PET-OMAD-S (machine-learned potential) run on AgCuAl₃ (Cm) finished: bulk modulus = 99 GPa
LDA run on ScNiBi (F4̄3m), fixed ScNiSb cell finished: bulk modulus = 155 GPa
PBE run on B2 CoFe finished: bulk modulus = 191 GPa; vs experiment: bulk modulus = 188 GPa (300 K)
MACE-MPA-0 (machine-learned potential) run on MnSnSe3 (R3) finished: bulk modulus = 32 GPa
MACE-MPA-0 (machine-learned potential) run on B2 TiZn (Pm-3m) finished: bulk modulus = 107 GPa
r2SCAN run on NbAg (P4/mmm) finished: bulk modulus = 155 GPa
PBEsol run on OsTeSe (Pmn2₁) finished: bulk modulus = 145 GPa
PBE run on ScGa3C3 (P63/mmc) finished: bulk modulus = 150 GPa
PBEsol run on NiCo3 (Pm-3m) (remark: doubtful) finished: bulk modulus = 237 GPa
PBEsol run on CsCl-type RuSi (Pm-3m) finished: bulk modulus = 279 GPa
PET-OMAD-S (machine-learned potential) run on Ti₂Nb₂MoN₅ (Cm) finished: bulk modulus = 282 GPa
PBEsol run on α-caesium tin iodide finished: bulk modulus = 18 GPa